Simulation summary

β-Zr (Im-3m) (at 0.5 gigapascals) was studied in rSCAN, where its cell volume per atom equals 22.7 A^3/atom. Experimentally, Zr (Im-3m) at ambient pressure has a volume of 23.72 Å³/atom (diffraction).
double perovskite LiLa2RuO6 (uniaxial [010] strain of -0.75%) was studied in MACE-MPA-0 (machine-learned potential) (remark: not the ground state), where its cell volume per atom equals 12.6 A^3/atom. Experimentally, unstrained LiLa2RuO6 (P21/c) has a volume of 12.20 Å³/atom (diffraction).
Within PBE+D3(BJ), CdCl2 (R-3m) (biaxially strained by -1% in the (0001) plane) is found to have a lattice strain perpendicular to the (0001) planes of 0.973 %.
In2CdMnCl6 (R3) was studied in GGA-PBE, where its calculated energy gap equals 1.82 eV.
Cd2HfZrO6 (P4/mmm) was studied in SevenNet-0 (machine-learned potential), where its K0 equals 149 GPa.
γ-WO3 (biaxially strained by -1% in the (001) plane) was studied in HSE06@PBE, where its calculated smallest direct gap equals 3.013 eV. As measured, unstrained WO3 (P21/c) has a smallest direct gap of 3.5 eV (direct optical gap, photoelectrochemical).
ZnHgTe2 (R3m) was studied in Stillinger-Weber (force field) (remark: without LO-TO splitting), where its ω_max(Γ) equals 266 cm^-1.
Within GGA-PBEsol, TiTaO4 (P-4m2) (at 12 gigapascals) is found to have a unit-cell edge length a of 3.415 Å, a length of lattice vector c of 4.902 Å, a crystal density of 8.508 g/cm^3, a mean nearest-neighbour distance of 1.973 Å, a min. Ti–1NN distance of 1.978 Å and a distance from Ti to its farthest first-shell neighbor of 1.978 Å.
B2Al2Sb3As (R3m) was studied in TPSS (remark: doubtful: it includes the strain energy of another functional's geometry), where its E_form equals 0.33 eV/atom.
Within rigid-ion Morse (force field), BaAl2SnO6 (R32) (at 6 GPa) is found to have a cell volume per atom of 10.7 A^3/atom.
TaVMoO8 (Cm) was studied in GGA-PBEsol, where its electron effective mass equals 1.12 m_0.
Within vdW-DF-cx, MnSnTa2O8 (C2/m) (FM ordering) is found to have a magnetic moment of 0.42 μB/atom.
Hf2ZrV (Imm2) was studied in GGA-PBE, where its magnetic moment equals 0.43 μB/atom.
Pb2FeNbO6 (Pmm2) (antiferromagnetic order between adjacent (010) planes) was studied in r2SCAN meta-GGA, where its magnetic moment equals 0.00 μB/atom.
Ba3CaH8 (Pm-3m) was studied in GGA-PBE, where its birefringence Δn (ne − no) equals 0.000.
Within AM05, ZrWN2 (Pmm2) (with the lattice vectors of VWN2) is found to have a D(E) averaged from about 0.2 eV below to about 0.2 eV above EF of 0.082 states/eV per atom.
Within GGA-PBEsol, B1 CeTe (biaxially strained by -0.75% in the (001) plane) is found to have a cell volume per atom of 29.8 A^3/atom. As measured, unstrained CeTe (Fm-3m) has a volume of 31.95 Å³/atom (diffraction).
SbGaAl2N4 (P3m1) was studied in GGA-PBE, where its crystal density equals 4.905 g/cm^3, its mean nearest-neighbour distance equals 1.955 Å, its unit-cell edge length a equals 3.214 Å, its length of lattice vector c equals 11.40 Å and its ⟨dNN⟩ (Sb site, 4-fold coordination) equals 2.358 Å.
Within HSE06@PBE, LiH2OBr (Cmcm) is found to have a calculated smallest direct gap of 5.837 eV.
Within LAK, Ti2CN (P4/mmm) (+0.5% biaxial strain in the (100) plane) is found to have a D(E) averaged from about 0.2 eV below to about 0.2 eV above EF of 0.301 states/eV per atom and a ⟨vF⟩ of 6.367 10⁵ m/s.
Within PBEsol+D3(BJ), NaTl-type LiAl is found to have a lowest q = 0 optical phonon frequency ν_opt (minus sign if imaginary) of 291.9 cm^-1.
Within DFT-LDA, Al2S2Se (P-3m1) is found to have a cell volume per atom of 21.4 A^3/atom.
Within GGA-PBEsol, Ag2NiSn (P4/nmm) is found to have a D(E) averaged from about 0.2 eV below to about 0.2 eV above EF of 0.441 states/eV per atom.
Within GGA-PBE, HfSiC2 (P3m1) (remark: without LO-TO splitting) is found to have an ω_max(Γ) of 837 cm^-1.
Within PET-OMat-S (machine-learned potential), Ba2TiSnO6 (Fm-3m) (remark: without LO-TO splitting) is found to have an ω_max(Γ) of 709 cm^-1.
Cd4ZnS3Se2 (R3m) (biaxially strained by +0.8% in the (0001) plane) was studied in GGA-PBEsol, where its mh* (harmonic average over directions) equals 0.238 m_0, its E_strained − E_unstrained equals 0.728 meV/atom and its ⟨σ∥⟩ (tension positive) equals 0.744 GPa.
Within GGA-PBE, zinc-blende AlN (remark: doubtful: it includes the strain energy of another functional's geometry) is found to have a total energy per atom referenced to the wurtzite (B4) structure of 22.53 meV/atom.
Within LDA (VWN), MnRhHg2 (Fm-3m) (at 3 gigapascals) is found to have a D(E) averaged from about 0.2 eV below to about 0.2 eV above EF of 0.649 states/eV per atom, a ⟨vF⟩ of 4.596 10⁵ m/s, a spin polarisation near the Fermi level of -24.15 % and a highest spin moment of any atom of 3.675 μ_B.
Co2Pt2GeSi3 (Pm) was studied in revPBE, where its D(E) averaged from about 0.2 eV below to about 0.2 eV above EF equals 0.183 states/eV per atom.
Within PBE0@PBE, quartz-type GeO2 (biaxially strained by -0.75% in the (11-20) plane) is found to have a calculated energy gap of 5.83 eV. Experimentally, unstrained GeO2 (hexagonal, quartz type, P3121) has a band gap of 6.6 eV.
Within PET-OMAD-S+D3(BJ) (machine-learned potential), wurtzite CuCl (P63mc) (remark: without LO-TO splitting) is found to have an ω_max(Γ) of 294 cm^-1. In experiments on CuCl (F-43m), the highest zone-centre phonon is 166 cm⁻¹ (4.2 K, inelastic neutron scattering).
Within WC, CdZn3SSe3 (R3m) is found to have an E_form of -0.66 eV/atom.